DFT results

PBE+D3(BJ) run on Zn2NCl (P3m1), +1% biaxial strain in the (0001) plane finished: atomic volume = 17 Å^3/atom
GGA-PBE run on tetragonal Na2Ti2Sb2O (No. 139), -1.2% biaxial strain in the (001) plane finished: atomic volume = 20 Å^3/atom; vs lab value: unstrained Na2Ti2Sb2O (I4/mmm): volume 20.40 Å³/atom (diffraction)